Computed values

With DFT (r2SCAN), we obtain for Mg2GaSbN4 (space group Pc) a net spin moment of 0.00 Bohr magnetons per atom.
Calculations on CoGaMn (space group No. 164) with DFT (r2SCAN) yield a calculated band-gap energy of 0.00 eV.
Calculations on As₄Be₂GePb (space group No. 82) with hybrid DFT (HSE06) yield a calculated band-gap energy of 0.43 eV.
With DFT (r2SCAN), we obtain for Pt7AgSb2 (space group I4/mmm) a compression modulus of 187 GPa.
With r2SCAN+rVV10, we obtain for AgPt₂Se₄ (space group No. 10) a net spin moment of 0.00 Bohr magnetons per atom.
Calculations on CdCu₂GeS₃Te (space group No. 8) (temperature: 600) with Boltzmann equation in r2SCAN yield an average frequency-normalised phonon linewidth at 600 K (Boltzmann transport, r2SCAN) of 7.06 %.
With AMSET without the carriers' screening of phonons (r2SCAN's bands fitted to HSE06's, with spin-orbit coupling), we obtain for antifluorite GeMg₂ (space group No. 225) a Seebeck coefficient calculated with AMSET at 600 K and an electron concentration of 10¹⁹ cm⁻³ of -310 μV K⁻¹, a 1/τ_POP (electrons, pure crystal, 600 K) of 53.4 per ps, a relative contribution of polar optical phonons to electron scattering in the pure crystal at 600 K of 92 % and an electron conductivity σn at 600 K (10¹⁹ electrons/cm³, AMSET) of 143 S/cm.
Calculations on delafossite CuScO2 (space group R-3m) with DFT (r2SCAN) yield a largest principal value of the r2SCAN BTE lattice thermal conductivity tensor at 300 K of 28.85 W/(m·K).
Calculations on O₉Sc₂Se₃ (space group No. 176) with hybrid DFT (HSE06) yield a calculated smallest direct band-gap energy Eg,dir of 5.91 eV.
Calculations on Fe₃Li₄NiO₁₆P₄ (space group No. 6) with derived from displacements and Berry phases for the dielectric response (r2SCAN+U) yield a lowest polar transverse optical phonon frequency ωTO of 183 1/cm.
Calculations on the (102) surface of BaCuTeF (space group P4/nmm) with DFT (r2SCAN) yield a surface energy σ of 0.37 J m⁻².
Calculations on AgHgSI (space group P212121) with Boltzmann equation in r2SCAN yield an average frequency-normalised phonon linewidth at 300 K (Boltzmann transport, r2SCAN) of 9.97 %.
Calculations on the (301) surface of Cu8Si (space group I4/mmm) with r2SCAN+rVV10 yield a surface energy σ of 1.74 J m⁻².
With AMSET without the carriers' screening of phonons (r2SCAN's bands fitted to HSE06's, with spin-orbit coupling), we obtain for Ga₄GeSb₂Te (space group No. 121) a peak thermoelectric power factor (PF) for holes calculated with AMSET at 600 K of 38.4 μW/(cm K²), a S (AMSET, p = 10¹⁹ cm⁻³, T = 600 K) of 320 μV K⁻¹, a peak p-type ZT at 600 K with an assumed lattice thermal conductivity of 1.12, a hole POP scattering rate at 600 K (undoped crystal) of 20.0 per ps, a relative contribution of polar optical phonons to hole scattering in the pure crystal at 600 K of 81 % and an AMSET p-type PF_best/PF_worst at 600 K and the optimal doping for the best axis of 1.1.
Calculations on Ca₂In₃Sn₃ (space group No. 166) with phonons alone in r2SCAN, at 300 K yield an electronic mean free path ℓ at T = 300 K calculated with r²SCAN of 5.8 nm.
With DFT (r2SCAN), we obtain for ilmenite-type O₃TiZn a largest principal value of the r2SCAN BTE lattice thermal conductivity tensor at 300 K of 6.54 W/(m·K) and a relative increase in r²SCAN κ_lat at T = 300 K on removing phonon-isotope scattering of 0.87 %.
With DFT (r2SCAN), we obtain for C₂CeRu (space group No. 38) a maximum local magnetic moment of 0.44 μ_B, a saturation magnetic polarisation Js of 0.00 T, an abs(P(EF)) of 0.00 % and an energy change from FM to the most stable non-FM ordering of -11 meV per magnetic atom.
With DFT (r2SCAN), we obtain for tetragonal BFe₂ (space group No. 140) a formation energy from the elements of -0.25 eV per atom. Experimentally, it has a formation enthalpy of -66.9 kJ/mol (at 298 K).
Calculations on the (101) surface of ErNiSn (space group Pnma) (no spin) with DFT (r2SCAN) yield a surface energy σ of 1.19 J m⁻².
With r2SCAN with the coupling to phonons, we obtain for AgBaGe (space group No. 194) (spin-orbit: if heavy) a Sommerfeld constant from r2SCAN with any spin-orbit coupling correction included of 9.16 mJ/(mol K²).
Calculations on CaCu₃Fe₂O₁₂Sb₂ (space group No. 201) with r2SCAN+U+rVV10 yield an atomic volume of 10.5 Å^3/atom.
With DFT (r2SCAN), we obtain for Cu₂Ga₂HfZr (space group No. 187) an atomic volume of 16.3 Å^3/atom.
Calculations on Al₂C₃N₆ (space group No. 167) with DD-RSH-CAM yield a calculated band-gap energy of 5.56 eV.
Calculations on Nb₃S₄Se₂ (space group No. 12) with r2SCAN+rVV10 yield a calculated band-gap energy of 0.00 eV.